First-principles data

SnAl2HfO6 (P4/mmm, No. 123)
functional: MACE-MPA-0 (machine-learned potential)
formation energy: -2.60 eV/atom

SrSc2HfO6 (Imm2)
functional: SevenNet-0 (machine-learned potential)
remark: without LO-TO splitting
highest zone-center phonon: 671 cm-1

Ti3AlC2 (P63/mmc)
functional: PBEsol
remark: doubtful: the average over energy may be far from the value at the Fermi level itself, and can even change the other way
density of states within about 0.4 eV of the Fermi level: 0.325 states/eV per atom

NaCl-type NaBr, +1% uniaxial strain along [001]
functional: PBE0@PBE
theoretical smallest direct gap: 5.937 eV
experimental value: unstrained NaBr (NaCl structure, Fm-3m): band gap = 7.5 eV (approximate value)

Y2Mo2O7 (Fd-3m, No. 227)
functional: WC
magnetic moment: 0.36 μB/atom

Mg3ZnO4 (Pm-3m, No. 221), -1.2% uniaxial strain along [111]
functional: RPBE
volume: 10.1 Å³/atom

Mg2ZnO3 (P-3m1, No. 164), +1.6% uniaxial strain along [0001], other dimensions held
functional: r2SCAN
lowest optical phonon at the zone centre (negative if imaginary): 133.3 cm⁻¹
mean electronic relative permittivity: 3.478
long-wavelength refractive index (mean over directions): 1.865
birefringence (extraordinary less ordinary index): -0.009

YScInN3 (P3m1, No. 156)
functional: PBEsol
elastic constant C33: 343.5 GPa
elastic constant C44: 89.28 GPa
Poisson's ratio (Hill average): 0.260
longitudinal speed of sound in a polycrystal: 7.175 km/s
transverse speed of sound in a polycrystal: 4.086 km/s
elastic Debye temperature: 580.1 K

MnBr2 (R-3m, No. 166)
functional: LDA
remark: not the ground state
elastic constant C44: 6.70 GPa
largest spin moment on one atom: 4.551 μB
Poisson's ratio (Hill average): 0.303
experimental value: MnBr2 (trigonal, P-3m1): ordered moment = 5 μB (for Mn, 1.35 K)

CoB (Pnma, No. 62)
functional: PBEsol
formation energy: -0.48 eV/atom

L10 MnPd
functional: PBE
density of states within about 0.4 eV of the Fermi level: 0.464 states/eV per atom
largest spin moment on one atom: 3.830 μB
experimental value: MnPd (CuAuI type, P4/mmm): ordered moment = 4.4 μB (for Mn, 298 K, neutron diffraction)

RuCoIr (P3m1)
functional: PBEsol
remark: not the ground state
volume: 12.7 Å³/atom

HfSnS2Se2 (P3m1, No. 156)
functional: MACE-MPA-0+D3(BJ) (machine-learned potential)
lowest optical phonon at the zone centre (negative if imaginary): 15.42 cm⁻¹

B2 RhAl (Pm-3m, No. 221)
functional: PBEsol
density: 8.211 g/cm³
mean distance to the nearest neighbour: 2.574 Å
lattice constant a: 2.973 Å
mean distance from the Rh site to its 8 nearest neighbours: 2.574 Å
experimental value: density = 8.1 g/cm³ (X-ray), a = 2.98 Å (CsCl type)

InGaAl2O6 (R3)
functional: PBE
remark: doubtful
hole mass (harmonic mean over directions): 1.753 m_e

HfVO4 (I-4m2), -2% biaxial strain in the (001) plane
functional: PBE
strain normal to the (001) plane: 2.939 %

In2AsSb (P-4m2), at 1.5 GPa
functional: HSE06
theoretical band gap: 0.00 eV
experimental value: InAs0.50Sb0.50 (alloy, zinc blende, F-43m): band gap = 0.11 eV (film, 5 K, magneto-infrared transmission)

Cs2AuAsBr6 (Fm-3m), on the lattice of Cs2AuAsCl6
functional: PBEsol
mean distance to the nearest neighbour: 2.766 Å
mean distance from the Br site to its 2 nearest neighbours: 2.572 Å

CdHgSTe (R3m, No. 160)
functional: PBEsol+D3
remark: without LO-TO splitting
highest zone-center phonon: 288 cm-1

MoSeTe (R3m, No. 160), -1% biaxial strain in the (0001) plane
functional: GW (G0W0 from PBE)
theoretical smallest direct gap: 1.536 eV

MgH2TeO5 (C2/c, No. 15)
functional: PBEsol
electron effective mass: 0.51 m_e

HfSSe (P-3m1, No. 164)
functional: PET-OMat-S+D3(BJ) (machine-learned potential)
lowest optical phonon at the zone centre (negative if imaginary): 26.87 cm⁻¹

In3GaSb4 (P3m1, No. 156), +3% biaxial strain in the (0001) plane
functional: PBEsol
volume: 34.6 Å³/atom

LuNiGa4 (Cmcm, No. 63)
functional: PBE
largest spin moment on one atom: 0.000 μB

Fe2HgCd (Fm-3m, No. 225)
functional: MACE-MPA-0 (machine-learned potential)
remark: not the ground state
volume: 16.5 Å³/atom

α-GeS
functional: r2SCAN+rVV10
formation energy: -0.33 eV/atom
experimental value: formation enthalpy = -69 kJ/mol (298 K)

PdPtNi2 (R-3m)
functional: PBEsol
density of states within about 0.2 eV of the Fermi level: 1.515 states/eV per atom
mean Fermi velocity: 2.950 10⁵ m/s
spin polarisation near the Fermi level: -71.58 %
largest spin moment on one atom: 0.797 μB

Zr3Al3C5 (P63/mmc, No. 194)
functional: PBEsol
volume: 12.0 Å³/atom

Li2BiF5 (I4/m, No. 87)
functional: AM05
volume: 16.2 Å³/atom

ZrTiO4 (I41/amd, No. 141), +1.5% biaxial strain in the (100) plane
functional: PBE
hole mass (harmonic mean over directions): 2.946 m_e
energy relative to the unstrained cell: 5.481 meV/atom
mean in-plane stress, positive in tension: 4.509 GPa

Mg2CdZnO4 (P4/mmm, No. 123), +3% biaxial strain in the (001) plane
functional: SevenNet-l3i5 (machine-learned potential)
energy relative to the unstrained cell: 12.99 meV/atom
mean in-plane stress, positive in tension: 5.849 GPa

AlInN2 (R-3m, No. 166)
functional: rev-vdW-DF2
remark: doubtful
electron effective mass: 0.16 m_e